Computed values

HSE06 gives W2MoGeC4 (P3m1) (+0.5% (11-20) biaxial strain) a volume of 12 Å³ per atom.

OFR2 predicts that BAl4Sb5 (Cm) has a volume of 27 Å³ per atom.

M05-2X gives InNbO3 (P4mm) a theoretical smallest direct gap of 4.650 eV.

r2SCAN+rVV10 predicts that Mn2CoB2 (Cmmm) has a magnetic moment of 1.4 μB per atom.

Measurements on BeO (P63mc) find a volume of 6.90 Å³/atom (diffraction). r²SCAN predicts that BeO (I4/m) has a volume of 8 Å³ per atom.

rVV10 predicts that YbOCl (R-3m) (at p = 4 GPa) has a volume of 18 Å³ per atom.

PBEsol gives CaGa2O4 (Fd-3m) a formation energy of -2.2 eV per atom.

PBEsol+D3(BJ) gives ZnCdO4 (P21/c) a bulk modulus of 158 GPa.

BEEF-vdW gives NaLi5Cl3Br3 (P1) an electron effective mass of 0.48 electron masses.

HISS predicts that Rb2PbSb2 (Ibam) has a volume of 45 Å³ per atom.

HSE06 predicts that CaAg2S2 (I41/amd) (fixed SrAg2S2 cell) has a theoretical band gap of 3.0 eV.

rVV10 gives TiSe2I2 (C2/m) a lowest optical phonon at the zone centre (negative if imaginary) of 47.65 cm⁻¹.

PBEsol predicts that SrZnSn3 (I4mm) (remark: without LO-TO splitting) has a highest zone-center phonon of 181 cm⁻¹.

PBEsol predicts that Mg4Se7O (R3) has a bulk modulus of 55 GPa.

rVV10 predicts that NbMoS3Se (P3m1) (+1.5% [11-20] uniaxial strain, lateral dimensions fixed) has a theoretical band gap of 0.0 eV.

PET-OMAD-S (machine-learned potential) predicts that ordered AlP0.4As0.6 (I-4m2) has a bulk modulus of 73 GPa.

PBEsol predicts that SrCa2S3 (P-3m1) has a bulk modulus of 58 GPa.

SCAN predicts that Cu2GaBTe2Se2 (C2) has a theoretical band gap of 0.9 eV.

GAM predicts that NaLi2Ta3O6 (Cm) has a hole mass (harmonic mean over directions) of 0.823 m_e.

PBEsol gives Ba2CaTe3 (P-3m1) a volume of 38 Å³ per atom.

HSE06 predicts that ordered Sn0.7Si0.3 (R3m) has a volume of 30 Å³ per atom.

PBEsol predicts that Ba2Nb2O7 (C2/m) has a bulk modulus of 53 GPa.

r²SCAN predicts that Rh2Ni3 (Immm) (-1% (100) biaxial strain) has a volume of 12 Å³ per atom.

r²SCAN gives SrCaMgAsSb (Cmc21) a lattice constant a of 4.498 Å, a lattice constant b of 17.17 Å, a lattice constant c of 7.669 Å, a density of 3.911 g/cm³ and a mean distance to the nearest neighbour of 2.863 Å.